Calculated properties

Formula; Symmetry; System; Method; Result; expt.
monoclinic ZnPb₃S₃Se; Pm, monoclinic; -; PET-MAD-S 1.6+D3(BJ) (machine-learned potential); softest optical mode frequency at q = 0 (negative if unstable) -25.60 1/cm; -
vacancy-ordered double perovskite cesium tellurium chloride; Fm3̄m, cubic; +2% biaxial strain in the (001) plane, other dimensions held; r²SCAN; "softest optical mode frequency at q = 0 (negative if unstable) 38.80 1/cm; orientationally averaged electronic relative permittivity εr,∞ 3.009; orientationally averaged refractive index in the long-wavelength limit 1.735; double refraction (ne − no) 0.000"; -
hexagonal MoZrS₄; P6̄m2, hexagonal; -2.4% biaxial strain in the (0001) plane, other dimensions held; PBE+D3(BJ); softest optical mode frequency at q = 0 (negative if unstable) 27.81 1/cm; -
ZnHfO3; R3c; -; SevenNet-l3i5 (machine-learned potential); softest optical mode frequency at q = 0 (negative if unstable) 43.92 1/cm; -
hexagonal Al₂ScN₃; P6₃mc, hexagonal; +1.12% shear strain between [1-100] and [11-20]; PBEsol; "softest optical mode frequency at q = 0 (negative if unstable) 75.37 1/cm; orientationally averaged electronic relative permittivity εr,∞ 5.550; orientationally averaged refractive index in the long-wavelength limit 2.356"; -
hexagonal PdNi; P6̄m2, hexagonal; -; EAM (force field); softest optical mode frequency at q = 0 (negative if unstable) 98.70 1/cm; -
Tl2ZnHfS4; C2/m; -; MACE-MPA-0 (machine-learned potential); softest optical mode frequency at q = 0 (negative if unstable) -42.48 1/cm; -
cubic ZnMg₃O₄; Pm3̄m, cubic; +0.75% shear strain between [001] and [110]; r²SCAN; "softest optical mode frequency at q = 0 (negative if unstable) 190.4 1/cm; orientationally averaged electronic relative permittivity εr,∞ 3.434; orientationally averaged refractive index in the long-wavelength limit 1.853"; -
scheelite-type thorium germanate; -; +1.5% biaxial strain in the (001) plane, other dimensions held; PBEsol; "softest optical mode frequency at q = 0 (negative if unstable) 108.7 1/cm; orientationally averaged electronic relative permittivity εr,∞ 4.523; orientationally averaged refractive index in the long-wavelength limit 2.127; double refraction (ne − no) -0.010"; unstrained ThGeO4 (I41/amd): refractive index 1.954 (at 589 nm, along c, polarizing microscope)
2H-WSSe; P6₃mc, hexagonal; +4.5% shear strain between [1-100] and [11-20]; PET-MAD-S 1.6+D3(BJ) (machine-learned potential); softest optical mode frequency at q = 0 (negative if unstable) 15.43 1/cm; -
orthorhombic tin monoxide (SnO); Pmn2₁, orthorhombic; -; PET-OMat-S+D3(BJ) (machine-learned potential); softest optical mode frequency at q = 0 (negative if unstable) 97.78 1/cm; -
chalcopyrite ZnGeAs2; I-42d; +1% uniaxial strain along [001]; PBE; softest optical mode frequency at q = 0 (negative if unstable) 66.51 1/cm; -
CsBiO2; C2/c; -; PBE; softest optical mode frequency at q = 0 (negative if unstable) 41.03 1/cm; -
orthorhombic AlGaNP; Pmm2, orthorhombic; -; PBE; softest optical mode frequency at q = 0 (negative if unstable) 148.1 1/cm; -
trigonal AgLaOTe; P3m1, trigonal; -; SevenNet-l3i5+D3(BJ) (machine-learned potential); softest optical mode frequency at q = 0 (negative if unstable) 49.18 1/cm; -
monoclinic indium monosulfide (InS); C2/m, monoclinic; -; SevenNet-0+D3(BJ) (machine-learned potential); softest optical mode frequency at q = 0 (negative if unstable) 41.59 1/cm; -
rhombohedral Al₄GaP₄As; R3m, rhombohedral; -; GFN1-xTB (tight binding); softest optical mode frequency at q = 0 (negative if unstable) 48.90 1/cm; -
tetragonal Al₈Pd₄Th; I4/mmm, tetragonal; -; PBEsol; softest optical mode frequency at q = 0 (negative if unstable) 48.74 1/cm; -
Si; Ia-3; at 4.5 GPa; WC; softest optical mode frequency at q = 0 (negative if unstable) 137.3 1/cm; -
SbInSe₂Te; -; 2D slab, +1% biaxial strain in its plane; PBE+D3; softest optical mode frequency at q = 0 (negative if unstable) 10.76 1/cm; -
cubic Hg₄SeTe₃; P4̄3m, cubic; -1.2% uniaxial strain along [111]; Stillinger-Weber (force field); softest optical mode frequency at q = 0 (negative if unstable) 53.22 1/cm; -
LiCdAuSn; F-43m; -; r²SCAN; softest optical mode frequency at q = 0 (negative if unstable) 83.95 1/cm; -
monoclinic Sn₂Ag₃Ni₃; Pm, monoclinic; -; PET-OMat-S (machine-learned potential); softest optical mode frequency at q = 0 (negative if unstable) 44.92 1/cm; -
tetragonal BiSnSbTe₄; I4̄m2, tetragonal; -; PET-OMAD-S (machine-learned potential); softest optical mode frequency at q = 0 (negative if unstable) -56.16 1/cm; -
zinc blende aluminum phosphide; -; +2.4% biaxial strain in the (110) plane, other dimensions held; GFN1-xTB (tight binding); softest optical mode frequency at q = 0 (negative if unstable) 331.7 1/cm; -
antiperovskite SnCa₃O; Pm3̄m, cubic; -; CHGNet 0.3.0+D3(BJ) (machine-learned potential); softest optical mode frequency at q = 0 (negative if unstable) -99.68 1/cm; -
rhombohedral NbBiLi₂O₆; R3, rhombohedral; -; SevenNet-0 (machine-learned potential); softest optical mode frequency at q = 0 (negative if unstable) 135.0 1/cm; -
tetragonal HfSc₂BaO₆; P4/mmm, tetragonal; -; MACE-MPA-0 (machine-learned potential); softest optical mode frequency at q = 0 (negative if unstable) -251.9 1/cm; -
orthorhombic Zn₂Ta; Cmmm, orthorhombic; -; PET-OMat-S (machine-learned potential); softest optical mode frequency at q = 0 (negative if unstable) 105.7 1/cm; -
tetragonal HfZnAu₂S₄; I4̄2m, tetragonal; -; PET-MAD-S 1.6 (machine-learned potential); softest optical mode frequency at q = 0 (negative if unstable) -51.14 1/cm; -
CsCl-type ruthenium aluminide; -; -1.2% biaxial strain in the (001) plane; PBE; softest optical mode frequency at q = 0 (negative if unstable) 312.2 1/cm; -
In4Se3S; P3m1; -; PBE+D3(BJ); softest optical mode frequency at q = 0 (negative if unstable) 17.80 1/cm; -